Simulation summary

vdW-DF3-opt2 predicts that rock-salt barium selenide (Fm-3m, No. 225) has a lattice constant a of 6.585 Å. Experiment gives BaSe (Fm-3m) a = 6.59 Å (rock salt).

BLYP predicts that KEuSiS4 (P21, No. 4) has a net moment of 0.86 μB per atom.

vdW-DF2 predicts that orthorhombic gadolinium aluminate has a bulk modulus of 172 GPa. Experiment gives it a bulk modulus of 203 GPa (perovskite, adiabatic aggregate value).

DD-r²SCANH with spin-orbit coupling predicts that Cs2Hg3I8 (Cm, No. 8) (using the r2SCAN-rVV10 relaxed structure) has a theoretical least direct gap of 3.11 eV.

r²SCANh predicts that NaAsS2 (P21/c) (on the r2SCAN structure) has a theoretical band gap of 2.04 eV. Experiment gives NaAsS2 (P21/c) a band gap of 2.23 eV.

r²SCAN with spin-orbit coupling, by independent particles and with the shift to HSE06's gap, where absorption reaches 1 per μm predicts that orthorhombic antimony selenide (Pnma, No. 62) (using the r2SCAN-rVV10 relaxed structure) has a theoretical optical gap of 1.38 eV. In experiments on it, the band gap is 1.2 eV (orthorhombic).

r²SCAN gives alpha-BeH2 (Ibam) a lattice constant a of 4.102 Å, a lattice constant b of 8.953 Å and a lattice constant c of 7.635 Å. In experiments on BeH2 (Ibam), a = 4.16, b = 9.082, c = 7.707 Å (diffraction, on the paper's own axes).

SCAN predicts that B19 TiPt has an energy of formation of -1.20 eV per atom.

revTPSS gives MoPt2-type VPt2 (Immm, No. 71) a lattice constant a of 2.710 Å, a lattice constant b of 3.790 Å and a lattice constant c of 8.292 Å. Experimentally, VPt2 (Immm) has a = 2.73, b = 3.8, c = 8.323 Å (diffraction, on the paper's own axes).

revTPSS gives rock-salt PbTe (Fm-3m) an energy of formation of -0.38 eV per atom. Experimentally, it has a formation enthalpy of -70.7 kJ/mol, or -0.366 eV/atom (298 K).

RPBE predicts that rock-salt TiN (Fm-3m) has an isotropic shear modulus of 178 GPa, an isotropic Young's modulus of 436 GPa, an isotropic Poisson's ratio of 0.224, an elastic constant C11 of 543 GPa, an elastic constant C12 of 123 GPa and an elastic constant C13 of 123 GPa. When it is measured, the shear modulus is 173 GPa (Brillouin scattering), the Young's modulus is 450 GPa (298 K), the Poisson's ratio is 0.25, the C11 is 625 GPa (cubic) and the C12 is 165 GPa (cubic).

RPBE predicts that bismutocolumbite (bismuth niobate) (remark: of the electrons alone, at long wavelengths) has a refractive index of 2.36 and a birefringence of 0.0939.

HSE gives beta-lithium gallate a theoretical band gap of 5.05 eV. When LiGaO2 (Pna21) is measured, the band gap is 5.6 eV (powder, optical band gap).

r²SCAN0 gives sylvite (potassium chloride) a bulk modulus of 19 GPa. Measurements on it find a bulk modulus of 17.5 GPa (295 K).

B3LYP gives TbB4 (P4/mbm) an energy of formation of -0.62 eV per atom.

r²SCAN gives α-bismuth tantalate a lattice constant a of 5.660 Å, a lattice constant b of 11.800 Å and a lattice constant c of 4.984 Å. Experiment gives BiTaO4 (Pnna) a = 5.638, b = 11.773, c = 4.961 Å (diffraction, on the paper's own axes).